{"compound": "Tl2CdSnSe4", "space_group": "I-42m", "method": "r2SCAN+rVV10", "density [g/cm³]": 7.12, "energy above competing phases [meV/atom]": -20, "cohesive energy [eV/atom]": 3.10, "measured": "density 7.144 g/cm³ (α, tetragonal, from X-ray lattice parameters)"}
{"compound": "Y3RhTe4", "space_group": "Cc, no. 9", "method": "r2SCAN+rVV10", "volume [Å³ per atom]": 26}
{"compound": "Li2Zn3O4", "space_group": "Pmn21", "method": "DFT (r2SCAN)", "density [g/cm³]": 4.75, "energy above competing phases [meV/atom]": 15, "cohesive energy [eV/atom]": 3.85}
{"compound": "Ba2PbCl6", "space_group": "P31c, no. 159", "method": "hybrid DFT (HSE06)", "calculated least direct gap [eV]": 4.82}
{"compound": "Zr4Pd3Sn4", "space_group": "P-43m, no. 215", "method": "DFT (r2SCAN)", "magnetic moment [μB per atom]": 0.0}
{"compound": "lithium chromite (LiCrO2)", "space_group": "Cmc21, no. 36", "method": "r2SCAN+U", "volume [Å³ per atom]": 9, "measured": "LiCrO2 (R-3m): volume 8.76 Å³/atom (diffraction)"}
{"compound": "CaLa2Os", "space_group": "Pnma, no. 62", "method": "DFT (r2SCAN)", "density [g/cm³]": 6.87, "energy above competing phases [meV/atom]": 56, "cohesive energy [eV/atom]": 4.60, "states at Fermi level [per eV per atom]": 0.80}
{"compound": "NbFeP", "space_group": "Pnma, no. 62", "method": "DFT-PBE", "shear modulus [GPa]": 139.1, "Young's modulus [GPa]": 352}
{"compound": "Sr2CoReO6", "space_group": "P21/c, no. 14", "method": "DFT (r2SCAN)", "magnetic moment [μB per atom]": 0.0}
{"compound": "NiNbO4", "space_group": "C2/m, no. 12", "method": "r2SCAN+U", "density [g/cm³]": 4.90, "states at Fermi level [per eV per atom]": 0.216}
{"compound": "Na3La2Sb3", "space_group": "R-3m, no. 166", "method": "hybrid DFT (HSE06)", "calculated least direct gap [eV]": 1.11}
{"compound": "MoRe3Co2P3", "space_group": "Amm2, no. 38", "system": "spin polarization neglected", "method": "DFT (r2SCAN)", "shear modulus [GPa]": 137, "Young's modulus [GPa]": 355}
{"compound": "HgNb2CTe2", "space_group": "P-3m1, no. 164", "method": "DFT (r2SCAN)", "formation energy [eV per atom]": -0.5}
{"compound": "cerium(IV) orthosilicate (CeSiO4)", "space_group": "I41/amd, no. 141", "method": "DFT-PBE", "formation energy [eV per atom]": -3.1, "measured": "formation enthalpy -1972 kJ/mol (powder, 298 K, oxide melt solution calorimetry)"}
{"compound": "phosphoryl bromide (POBr3)", "space_group": "Pnma, no. 62", "method": "r2SCAN+rVV10", "volume [Å³ per atom]": 27, "measured": "volume 29.13 Å³/atom (diffraction)"}
{"compound": "Ba2MgP2", "space_group": "Cmc21, no. 36", "method": "LAK", "volume [Å³ per atom]": 31}